First-principles data

Within DFT (PBEsol), TiCrC2 (R-3m) is found to have a V/N of 8.9 Å^3/atom.
rutile GeO2 (P42/mnm) was studied in PET-MAD-S 1.6 (machine-learned potential), where its V/N equals 9.3 Å^3/atom. Experimentally, it has a volume of 9.26 Å³/atom (diffraction).
PdBi (P63/mmc) was studied in PET-OMat-S (machine-learned potential), where its V/N equals 23.3 Å^3/atom. In the lab, it shows a volume of 22.04 Å³/atom (diffraction).
Within CHGNet 0.3.0 (machine-learned potential), tetragonal AlSnCoRu (P4mm) is found to have a V/N of 14.4 Å^3/atom.